DFT results

According to PET-OMAD-S (machine-learned potential), VRh8 (space group I4/mmm) has a lowest ω_opt(Γ) (< 0 if imaginary) of 140.0 cm^-1.

At the r²SCAN level, LaScOSe2 (space group P4/nmm) shows a volume per atom of 22.4 A^3/atom.

At the r²SCAN level, Ba4TiRuO8 (space group Cmmm) (-1.5% uniaxial strain along [010], other dimensions held) shows a magnetic moment per atom of 0.14 μB/atom.

At the HSE06 level, monoclinic rubidium ruthenium oxide (Rb4RuO4) (space group C2/m) shows a calculated energy band gap of 1.95 eV.

According to TASK, Kr (space group Im-3m) has a calculated Eg^dir of 11.45 eV. In experiments on Kr (solid, Fm-3m), the band gap is 11.6 eV (single crystal).

According to r²SCAN, orthorhombic Fe-Rh-Pt-Ni compound Fe2Rh3Pt2Ni (space group Pmm2) has a mass density of 13.25 g/cm3, a mean nearest-neighbor separation of 2.592 Å, a cell parameter a of 2.735 Å, a unit-cell parameter b of 5.455 Å, a c-axis lattice parameter of 7.303 Å and an avg. NN distance at the Rh site (13 neighbors) of 2.745 Å.

At the rev-vdW-DF2 level, monoclinic AsS2 (space group C2/m) (uniaxial [010] strain of +2%, laterally clamped) shows an electron effective mass m* of 0.45 m0.

At the DSH level, monoclinic strontium yttrium tantalum oxide (Sr2YTaO6) (space group P2_1/c) (12 GPa) shows a calculated Eg^dir of 6.835 eV. Experiment gives Sr2YTaO6 (P21/c) at ambient pressure a band gap of 4.7 eV (powder, diffuse reflectance).